Computed values

CuMnAs in Pmm2, +0.5% biaxial strain in the (001) plane by DFT (PBEsol) => DOS within ~0.2 eV of EF 0.623 states/eV per atom, spin polarisation of the electronic states near the Fermi level 11.81 %, highest spin magnetic moment among all atomic sites 3.254 μB, ΔE vs. the undeformed cell 0.292 meV/atom, average in-plane normal stress (+ tensile, − compressive) 0.922 GPa; vs experimental value: CuMnAs (Pnma): ordered moment = 4.3 μB (for Mn, give or take 0.2, at 6 K, by neutron diffraction, on a single crystal of Cu₀.₉₈Mn₀.₉₆As)
A15 Nb3Pb by DFT-LDA (remark: doubtful: the average over energy may be far from the value at the Fermi level itself, and can even change the other way) => DOS within ~0.2 eV of EF 1.418 states/eV per atom